{"formula": "CdSeMoO6", "case": "2D sheet, isotropic in-plane strain of +3%", "xc": "rSCAN", "ionization potential [eV]": 8.91}
{"formula": "hexagonal AlCo3", "sg": "P-6m2", "xc": "DFT (PBE)", "formation energy [eV/atom]": -0.08}
{"formula": "2H-GaP", "case": "[11-20] axis strained by +2.4%, remaining dimensions unchanged", "xc": "DFT (PBEsol)", "lowest optical phonon at the zone centre (negative if imaginary) [cm⁻¹]": 74.16}
{"formula": "TiSe2", "case": "2D sheet", "xc": "HSEsol", "electron affinity [eV]": 5.41}
{"formula": "Mo", "sg": "Im-3m", "experiment": "shear modulus 126.9 GPa (polycrystal, 97.3% dense, ultrasonic interferometry with X-ray diffraction to 12 GPa), Young's modulus 329 GPa (bcc), C11 441.6 GPa (single crystal), C12 173 GPa (bcc)", "xc": "DFT (PBEsol)", "density of states within about 0.2 eV of the Fermi level [states/eV per atom]": 0.622, "mean Fermi velocity [10⁵ m/s]": 8.043, "shear modulus (Hill average) [GPa]": 128.7, "Young's modulus (Hill average) [GPa]": 334.8, "elastic constant C11 [GPa]": 497.2, "elastic constant C12 [GPa]": 171.3}
{"formula": "tetragonal ZrO2", "sg": "P4_2/nmc", "case": "-0.5% [110] uniaxial strain", "experiment": "unstrained ZrO2 (tetragonal, P42/nmc): band gap 5.8 eV", "xc": "DFT (PBE)", "computed band gap [eV]": 4.06}
{"formula": "orthorhombic GeSi2O6", "sg": "C222", "case": "[010] axis strained by +3%, remaining dimensions unchanged", "xc": "rigid-ion Morse (force field)", "energy relative to the unstrained cell [meV/atom]": 7.475, "uniaxial stress, positive in tension [GPa]": 5.357}
{"formula": "monoclinic MgGaTe2I", "sg": "P2/m", "case": "fixed MgInTe2I cell", "xc": "DFT (PBEsol)", "mean distance to the nearest neighbour [Å]": 2.837, "mean distance from the Ga site to its 4 nearest neighbours [Å]": 2.775}
{"formula": "Ga2Cu", "sg": "P4/mmm", "xc": "RPBE", "computed band gap [eV]": 0.00}
{"formula": "trigonal CoCu5Sn6", "sg": "P-3m1", "case": "[1-100] axis strained by +2%, remaining dimensions unchanged", "xc": "DFT (PBE)", "computed band gap [eV]": 0.00}
{"formula": "monoclinic InGa3Al2P6", "sg": "Cm", "xc": "DFT (PBE)", "volume [Å³/atom]": 21.7}
{"formula": "orthorhombic BaSrCrO3", "sg": "Imm2", "xc": "CHGNet 0.3.0 (machine-learned potential)", "remark": "not the ground state; doubtful: it relaxed to a cell whose proportions differ from the given one's by over 8%", "shear modulus (Hill average) [GPa]": 35.69, "Young's modulus (Hill average) [GPa]": 93.29, "Poisson's ratio (Hill average)": 0.307, "longitudinal speed of sound in a polycrystal [km/s]": 4.874, "transverse speed of sound in a polycrystal [km/s]": 2.572, "elastic Debye temperature [K]": 335.1}